Simulation summary

| Crystal | Symmetry | Case | Method | Result | lab value |
|---|---|---|---|---|---|
| Fe2PtPdNi4 | P4/mmm, #123 | - | DFT-PBEsol | lattice constant a 3.633 Å; lattice constant c 7.197 Å; density 11.33 g/cm³; mean distance to the nearest neighbour 2.556 Å | - |
| C6H5NO2 | P-1, #2 | at 2 GPa | HSE06+D3 | lattice constant a 6.100 Å; density 1.701 g/cm³; mean distance to the nearest neighbour 1.138 Å; shortest distance from C to its first shell of neighbours 1.077 Å; change in volume -10.30 % | - |
| In4NAsSb2 | P3m1, #156 | - | DFT (r2SCAN) | lattice constant a 4.266 Å; lattice constant c 14.33 Å; density 5.821 g/cm³; mean distance to the nearest neighbour 2.527 Å | - |
| RbCdSbCl6 | P312 | +1.2% biaxial strain in the (0001) plane | hybrid DFT (HSE06) | lattice constant a 7.018 Å; lattice constant c 7.133 Å; density 2.906 g/cm³; mean distance to the nearest neighbour 2.739 Å; shortest distance from Cl to its first shell of neighbours 2.662 Å; longest distance from Cl to its first shell of neighbours 2.667 Å | - |
| In7NAs6 | R3m, #160 | +1.6% biaxial strain in the (0001) plane | DFT (r2SCAN) | lattice constant a 4.286 Å; lattice constant c 71.69 Å; density 5.535 g/cm³; mean distance to the nearest neighbour 2.557 Å; shortest distance from N to its first shell of neighbours 2.164 Å; longest distance from N to its first shell of neighbours 2.164 Å | - |
| Na2SrSe2 | P-3m1, #164 | -2% biaxial strain in the (11-20) plane | hybrid DFT (HSE06) | lattice constant a 4.564 Å; lattice constant c 7.377 Å; density 3.577 g/cm³; mean distance to the nearest neighbour 2.892 Å; shortest distance from Se to its first shell of neighbours 2.834 Å; longest distance from Se to its first shell of neighbours 3.178 Å | - |
| molybdenum(IV) sulfide | P-6m2, #187 | +3% biaxial strain in the (0001) plane | HSE06+D3 | lattice constant a 3.228 Å; lattice constant c 19.04 Å; density 4.642 g/cm³; mean distance to the nearest neighbour 2.404 Å; shortest distance from Mo to its first shell of neighbours 2.404 Å; longest distance from Mo to its first shell of neighbours 2.404 Å | unstrained MoS2 (hexagonal, P63/mmc): density 5060 kg/m³ (298 K) |
| Bi2ScS4Cl | C2/m, #12 | at 1.5 GPa | hybrid DFT (HSE06) | lattice constant a 12.30 Å; lattice constant b 3.833 Å; lattice constant c 8.538 Å; density 5.746 g/cm³; mean distance to the nearest neighbour 2.657 Å; mean distance from the Sc site to its 6 nearest neighbours 2.582 Å | - |
| Ta6V2Pd | Immm, #71 | +0.5% uniaxial strain along [010] | DFT (r2SCAN) | lattice constant a 3.289 Å; lattice constant b 9.518 Å; lattice constant c 9.588 Å; density 14.32 g/cm³; mean distance to the nearest neighbour 2.750 Å; shortest distance from Ta to its first shell of neighbours 2.741 Å | - |
| BaEuAg2Cu2Ge4 | C222, #21 | - | DFT-PBEsol | lattice constant a 6.137 Å; lattice constant b 10.43 Å; lattice constant c 6.167 Å; density 7.766 g/cm³; mean distance to the nearest neighbour 2.688 Å; shortest distance from Ge to its first shell of neighbours 2.492 Å | - |
| Ga3In4As4Sb3 | R3m | -1% biaxial strain in the (0001) plane | DFT (r2SCAN) | lattice constant a 4.287 Å; lattice constant c 74.52 Å; density 5.600 g/cm³; mean distance to the nearest neighbour 2.558 Å; shortest distance from In to its first shell of neighbours 2.633 Å; longest distance from In to its first shell of neighbours 2.834 Å | - |
| Ca2Ga2O5 | Ima2 | -2.4% uniaxial strain along [010] | DFT (r2SCAN) | lattice constant a 14.82 Å; lattice constant b 5.455 Å; lattice constant c 5.379 Å; density 4.577 g/cm³; mean distance to the nearest neighbour 1.970 Å; shortest distance from Ga to its first shell of neighbours 1.825 Å | - |
| FeSi-type RuSi | P213 | +0.75% biaxial strain in the (111) plane | hybrid DFT (HSE06) | lattice constant a 4.700 Å; density 8.264 g/cm³; mean distance to the nearest neighbour 2.367 Å; shortest distance from Si to its first shell of neighbours 2.355 Å; longest distance from Si to its first shell of neighbours 2.937 Å | unstrained RuSi (B20, P213): a = 4.707 Å; unstrained RuSi (FeSi type, P213): density 8.25 g/cm³ |
| SrCaLa2Ag2Te6 | Pm, #6 | - | hybrid DFT (HSE06) | lattice constant a 9.222 Å; lattice constant b 4.399 Å; lattice constant c 9.898 Å; density 5.861 g/cm³; mean distance to the nearest neighbour 3.033 Å; β of the conventional cell 101.9 ° | - |
| wurtzite GaAs | P63mc | -1.5% biaxial strain in the (11-20) plane | hybrid DFT (HSE06) | lattice constant a 3.966 Å; lattice constant c 6.494 Å; density 5.364 g/cm³; mean distance to the nearest neighbour 2.432 Å; shortest distance from Ga to its first shell of neighbours 2.432 Å; longest distance from Ga to its first shell of neighbours 2.446 Å | unstrained GaAs (P63mc): a = 3.989, c = 6.564 Å (powder); unstrained GaAs (zincblende, F-43m): density 5.32 g/cm³ (300 K) |
| TiCo2NiSi5 | P3m1, #156 | +1.6% uniaxial strain along [11-20] | DFT (r2SCAN) | lattice constant a 3.818 Å; lattice constant c 9.359 Å; density 5.076 g/cm³; mean distance to the nearest neighbour 2.308 Å; shortest distance from Ni to its first shell of neighbours 2.323 Å; longest distance from Ni to its first shell of neighbours 2.487 Å | - |
| Te2SeSO8 | Cm, #8 | +0.5% uniaxial strain along [010] | DFT (r2SCAN) | lattice constant a 13.02 Å; lattice constant b 6.694 Å; lattice constant c 4.429 Å; density 4.476 g/cm³; mean distance to the nearest neighbour 1.718 Å; shortest distance from O to its first shell of neighbours 1.517 Å | - |
| HgZn7S6Se2 | P3m1, #156 | - | DFT (r2SCAN) | lattice constant a 3.894 Å; lattice constant c 25.67 Å; density 4.968 g/cm³; mean distance to the nearest neighbour 2.358 Å | - |
| corundum-type vanadium trioxide | - | - | DFT (r2SCAN) | lattice constant a 4.981 Å; lattice constant c 14.04 Å; density 4.949 g/cm³; mean distance to the nearest neighbour 1.973 Å | a = 4.954, c = 13.989 Å (295 K, powder XRD), density 4.87 g/cm³ (293 K) |
| Ru2CuAl6 | C2/m, #12 | at 2.5 GPa | DFT (r2SCAN) | lattice constant a 8.910 Å; lattice constant b 3.120 Å; lattice constant c 9.375 Å; density 5.814 g/cm³; mean distance to the nearest neighbour 2.562 Å; shortest distance from Ru to its first shell of neighbours 2.563 Å | - |
| Li4UO5 | I4/m, #87 | - | DFT (r2SCAN) | lattice constant a 6.689 Å; lattice constant c 4.440 Å; density 5.780 g/cm³; mean distance to the nearest neighbour 2.034 Å | a = 6.721, c = 4.451 Å (tetragonal) |
| RuNi3Co2 | P3m1, #156 | - | DFT (r2SCAN) | lattice constant a 2.533 Å; lattice constant c 12.25 Å; density 9.633 g/cm³; mean distance to the nearest neighbour 2.480 Å | - |
| Sc2CuC2 | C2/m | -1% uniaxial strain along [001] | DFT (r2SCAN) | lattice constant a 10.33 Å; lattice constant b 4.685 Å; lattice constant c 6.508 Å; density 4.295 g/cm³; mean distance to the nearest neighbour 2.034 Å; shortest distance from Sc to its first shell of neighbours 2.181 Å | - |
| Ti5Al2C3 MAX phase | - | +2% biaxial strain in the (11-20) plane | DFT (r2SCAN) | lattice constant a 3.104 Å; lattice constant c 49.49 Å; density 4.028 g/cm³; mean distance to the nearest neighbour 2.270 Å; shortest distance from Ti to its first shell of neighbours 2.072 Å; longest distance from Ti to its first shell of neighbours 2.231 Å | unstrained Ti5Al2C3 (R-3m): a = 3.064, c = 48.23 Å (powder, X-ray diffraction) |